Calculated properties

compound  space group  system  theory  remark  result  measured
TiCu$_2$Al  #194  -1.5% equibiaxial strain in (0001)  r²SCAN  -  cell parameter a 4.046 Å; unit-cell edge length c 7.665 Å; D$_{calc}$ 6.171 g/cm³; average nearest-neighbor distance 2.476 Å; minimum distance from Al to its nearest neighbors 2.435 Å; maximum first-shell Al–neighbour separation r$_{max}$ 2.435 Å  -
Sr$_2$W$_3$O$_8$  #12  -  r²SCAN  -  mean bond length between the W site and its 6 nearest neighbours 2.060 Å  -
RhAl$_5$  #164  -  PBEsol+DMFT  -  largest local d moment surviving at long times in the paramagnet 0.090 Bohr magnetons; highest instantaneous on-site magnetic moment of the d electrons 1.165 Bohr magnetons; quasiparticle mass renormalisation 1.069  -
monoclinic silver carbonate  -  under uniaxial strain of +2% in the [001] direction  G0W0+BSE  -  exciton binding energy (lowest direct state) 0.583 eV; refractive index at 589 nm including excitonic effects 1.978  -
ScAlBr$_6$  #225  -  PBEsol+SOC  -  calculated E$_{gap}$ 1.4 eV  -
NiPt  #51  6 GPa  MEAM (force field)  -  volume 13 Å3/atom  -
Ba3SiF2  Immm  -  PET-MAD-S 1.6 (machine-learned potential)  -  lowest zone-center optical phonon frequency (negative if imaginary) -84.02 cm-1  -
Pb$_4$Sb$_2$S  #139  -  PET-MAD-S 1.6 (machine-learned potential)  without LO-TO splitting  highest optical phonon frequency at Γ 216 cm-1  -
Pt$_3$SSe$_5$  #157  -  rev-vdW-DF2  -  modulus of rigidity (Hill average) 36.24 GPa; modulus of elasticity (Hill average) 89.94 GPa; elastic stiffness coefficient c$_{11}$ 178.6 GPa; elastic stiffness coefficient c$_{12}$ 59.36 GPa; elastic stiffness coefficient c$_{13}$ 36.19 GPa; elastic stiffness coefficient c$_{33}$ 42.41 GPa  -
antimony oxybromide (SbOBr)  #129  -  B1WC  -  calculated min. direct gap 3.119 eV  -
CTe2  Pa-3  -  rev-vdW-DF2  -  volume 35 Å3/atom  -
Cs$_4$AsI  #74  -  r²SCAN  -  volume 59 Å3/atom  -
ordered SnW$_{0.5}$Mo$_{0.5}$S$_4$  #156  -  rev-vdW-DF2  -  R at 589 nm 42.04 %; RI at 589 nm 4.223; extinction coefficient k at 589 nm 1.366; RI at 193 nm 2.034; extinction coefficient k at 193 nm 2.583  -
L21 Ni$_2$CuSn  -  +4.5% shear, axes [110] and [001]  GGA-PBEsol  -  mean density of states in a window of roughly ±0.2 eV centred on E$_F$ 0.538 states/eV per atom; average v$_F$ 6.169 10⁵ m/s; total energy per atom referenced to zero strain 8.037 meV atom⁻¹; τ 4.495 GPa  -
C$_{20}$H$_{18}$  #5  -  r2SCAN+D4  -  volume 9 Å3/atom  volume = 9.16 Å³/atom (130 K, diffraction)
Ni$_2$Cu$_4$Al$_9$  #164  15 GPa  MS-PBEl  -  mean density of states in a window of roughly ±0.4 eV centred on E$_F$ 0.212 states/eV per atom  -
CaLa$_2$IrO$_6$  #148  -  r²SCAN  without LO-TO splitting  highest optical phonon frequency at Γ 682 cm-1  -
Pb$_3$Ti$_2$O$_5$F$_4$  #139  4 GPa  rSCAN  -  calculated min. direct gap 2.459 eV  -
CaGa$_2$Se$_2$Te$_2$  #66  -  HISS  -  lowest zone-center optical phonon frequency (negative if imaginary) 36.30 cm-1  -
LaSnTe$_3$  #162  -  revM06  -  calculated E$_{gap}$ 2.4 eV  -
lithium zinc silicate (Li$_2$ZnSiO$_4$)  #12  -  MACE-MPA-0 (machine-learned potential)  -  heat of formation -2.2 eV atom⁻¹  -
AgMnO$_2$  #2  -  PBE0  -  calculated E$_{gap}$ 3.1 eV  AgMnO2 (C2/m): band gap = 1.43 eV (powder, indirect optical transition)
MnNi$_2$In$_3$  #123  3 GPa  HSE  -  net magnetization 0.0 μB per atom  -
ordered NbW$_{0.5}$Mo$_{0.5}$Se$_4$  #25  +2.25% strain along [100], no Poisson relaxation  rev-vdW-DF2  -  mean density of states in a window of roughly ±0.4 eV centred on E$_F$ 0.432 states/eV per atom; total energy per atom referenced to zero strain 4.502 meV atom⁻¹; stress along the uniaxial loading direction (positive for tension) 3.236 GPa  -